Calculated properties

Task: estimate the PW91 result for orthorhombic Ni1 Si1 (Pmmn) (+3.6% strain applied along the [010] axis).
Answer: DOS within ~0.2 eV of E_F 0.286 states/eV per atom and Fermi-surface average of v_F 5.598 10⁵ m/s

Q: What does DFT-PBE give for In2AlP2As (Imm2)?
A: The electron effective mass m* is 0.09 m_e.

Task: estimate the DFT-PBEsol result for cubic Sn1 Zr3 (Fm3̄m) (+3% strain applied along the [111] axis).
Answer: unit cell dimension a 7.024 Å, theoretical density 7.528 g/cm^3, mean nearest-neighbour (NN) spacing 3.011 Å, shortest Sn nearest-neighbour distance 3.025 Å, longest Sn–X distance (X = first-shell neighbor) 3.090 Å and mean transverse normal strain -0.819 %

Q: What does EAM (force field) give for rhombohedral Fe2 Ni3 (R3̄m) (ε_biax = +0.75% in the (0001) plane)?
A: The E_strain is 1.234 meV/atom and the mean in-plane normal stress in the tension-positive convention is 2.340 GPa.

Q: What does DFT (r2SCAN) give for K2PbGeO4 (C2)?
A: The theoretical density is 4.975 g/cm^3, the mean nearest-neighbour (NN) spacing is 2.074 Å, the unit cell dimension a is 7.997 Å, the cell length b is 7.306 Å, the c lattice constant is 5.960 Å and the β (conventional cell) is 126.0 deg.

Q: What does DFT-PBE give for tetragonal N5 Ta4 (I4/m) (ε_biax = +2% in the (110) plane)?
A: The DOS within ~0.2 eV of E_F is 0.177 states/eV per atom.

Task: estimate the DFT-PBEsol result for tetragonal Ag1 Cu2 Pd1 (P4/mmm) (ε_biax = -1.5% in the (001) plane).
Answer: relative change in the (001) interplanar spacing 2.603 %

Task: estimate the PET-MAD-S 1.6 (machine-learned potential) result for hexagonal As1 W1 (P6₃mc).
Answer: atomic volume 17.2 Å3/atom

Task: estimate the DFT-PBEsol result for tetragonal Ca4 O1 P1 Sb1 (I4mm).
Answer: directional harmonic mean hole mass ⟨1/m_h*⟩⁻¹ 0.330 m_e

Q: What does SCAN give for tetragonal Ge2 Si2 Ta1 W1 (P4mm)?
A: The formation enthalpy is -0.17 eV atom⁻¹.

Task: estimate the r²SCAN+rVV10 result for orthorhombic B1 In1 N2 (Pmm2).
Answer: theoretical density 5.182 g/cm^3, mean nearest-neighbour (NN) spacing 1.596 Å, unit cell dimension a 2.855 Å, cell length b 6.222 Å, c lattice constant 5.542 Å and average nearest-neighbor distance at the 3-coordinate In site 2.021 Å

Task: estimate the rev-vdW-DF2 result for cubic Cd1 Mg3 O4 (Pm3̄m) (ε_biax = -1% in the (110) plane).
Answer: E_strain 2.222 meV/atom and mean in-plane normal stress in the tension-positive convention -3.149 GPa

Q: What does PET-OMat-S (machine-learned potential) give for Ge5Si (P3m1) (at 0.5 GPa)?
A: The atomic volume is 23.0 Å3/atom.

Task: estimate the DFT-PBEsol result for PdPt5Al6 (C2/m).
Answer: average nearest-neighbor distance at the 8-coordinate Pt site 2.648 Å

Q: What does WC give for NiAs-type MoN?
A: The DOS within ~0.2 eV of E_F is 0.465 states/eV per atom and the Fermi-surface average of v_F is 6.985 10⁵ m/s.

Task: estimate the DFT (r2SCAN) result for Co2B (I4/mcm).
Answer: DOS within ~0.2 eV of E_F 0.568 states/eV per atom, spin polarization near E_F -65.07 % and largest atomic spin magnetic moment 1.451 Bohr magnetons
In the lab, it shows an ordered moment of 0.764 μB (for Co, saturation magnetization).